{"compound": "MnRu2NiAl4", "space_group": "Cmmm", "method": "PW91", "density of states within about 0.4 eV of the Fermi energy [states/eV per atom]": 0.530, "spin polarization near E_F [%]": -41.92, "highest spin magnetic moment among all atomic sites [Bohr magnetons]": 1.949}
{"compound": "Al4 C5 Hf1 Zr1", "space_group": "No. 160", "method": "DFT (r2SCAN)", "density of states within about 0.4 eV of the Fermi energy [states/eV per atom]": 0.145}
{"compound": "Ga2 Hf1 Mo2 Sc1", "space_group": "No. 38", "system": "under uniaxial strain of +3% in the [010] direction, other dimensions fixed", "method": "DFT (PBE)", "remark": "doubtful: the average over energy may be far from the value at the Fermi level itself, and can even change the other way", "density of states within about 0.4 eV of the Fermi energy [states/eV per atom]": 0.727}
{"compound": "Al3 As8 B5", "space_group": "No. 6", "system": "external pressure of 6 GPa", "method": "rev-vdW-DF2", "density of states within about 0.4 eV of the Fermi energy [states/eV per atom]": 0.188}
{"compound": "Co8 Cu1 Nb1 Ti2", "space_group": "No. 25", "system": "under biaxial strain of -1% in the (001) plane", "method": "DFT (PBEsol)", "density of states within about 0.4 eV of the Fermi energy [states/eV per atom]": 1.327, "strain energy [meV per atom]": 2.802, "average in-plane stress (σ_xx + σ_yy)/2 (tensile > 0) [GPa]": -3.854}
{"compound": "Cu1 Mn1 Sb1", "space_group": "No. 119", "system": "uniaxial strain ε = -4.5% along [100]", "method": "DFT (PBEsol)", "density of states within about 0.4 eV of the Fermi energy [states/eV per atom]": 0.427, "highest spin magnetic moment among all atomic sites [Bohr magnetons]": 3.810, "strain energy [meV per atom]": 11.06, "axial stress under uniaxial loading (tensile positive) [GPa]": -3.841, "observed": "unstrained Cu1 Mn1 Sb1 (cubic half-Heusler, F-43m): ordered moment 3.95 μB (for Mn)"}
{"compound": "LaNi3", "space_group": "R-3m", "method": "DFT (r2SCAN)", "remark": "doubtful", "density of states within about 0.4 eV of the Fermi energy [states/eV per atom]": 0.765}
{"compound": "Al2 Bi3 O9 Ti1", "space_group": "No. 123", "system": "external pressure of 4 GPa", "method": "DFT (r2SCAN)", "density of states within about 0.4 eV of the Fermi energy [states/eV per atom]": 0.182}
{"compound": "NbW3S3Se5", "space_group": "Pm", "system": "+2.4% biaxial strain in the (001) plane", "method": "GFN1-xTB (tight binding)", "density of states within about 0.4 eV of the Fermi energy [states/eV per atom]": 0.297, "strain energy [meV per atom]": 11.74, "average in-plane stress (σ_xx + σ_yy)/2 (tensile > 0) [GPa]": 4.136}
{"compound": "Ni2 Pt1", "space_group": "No. 63", "method": "DFT (PBE)", "density of states within about 0.4 eV of the Fermi energy [states/eV per atom]": 1.422, "spin polarization near E_F [%]": -46.59, "highest spin magnetic moment among all atomic sites [Bohr magnetons]": 0.721}
{"compound": "Al2 Mo1", "space_group": "No. 141", "method": "DFT (PBEsol)", "density of states within about 0.4 eV of the Fermi energy [states/eV per atom]": 0.791}
{"compound": "Al8 Co3 Cu3 Ni2", "space_group": "No. 25", "method": "DFT (PBEsol)", "density of states within about 0.4 eV of the Fermi energy [states/eV per atom]": 0.388, "spin polarization near E_F [%]": 4.29, "highest spin magnetic moment among all atomic sites [Bohr magnetons]": 0.403}
{"compound": "C5 Ge1 Si5 Sn1", "space_group": "No. 156", "system": "under biaxial strain of +1% in the (0001) plane", "method": "GFN1-xTB (tight binding)", "density of states within about 0.4 eV of the Fermi energy [states/eV per atom]": 0.068, "strain energy [meV per atom]": 3.023, "average in-plane stress (σ_xx + σ_yy)/2 (tensile > 0) [GPa]": 3.565}
{"compound": "Ba2 Cu3 O8 Y1", "space_group": "No. 123", "system": "external pressure of 4 GPa", "method": "DFT (PBEsol)", "density of states within about 0.4 eV of the Fermi energy [states/eV per atom]": 0.493}
{"compound": "Hf1 Mo2 N3", "space_group": "No. 187", "system": "under biaxial strain of +1.2% in the (0001) plane", "method": "DFT (PBEsol)", "density of states within about 0.4 eV of the Fermi energy [states/eV per atom]": 0.412, "strain energy [meV per atom]": 5.156, "average in-plane stress (σ_xx + σ_yy)/2 (tensile > 0) [GPa]": 6.753}
{"compound": "S2 Sn1 Zn1", "space_group": "No. 123", "method": "DFT (LDA)", "density of states within about 0.4 eV of the Fermi energy [states/eV per atom]": 0.313}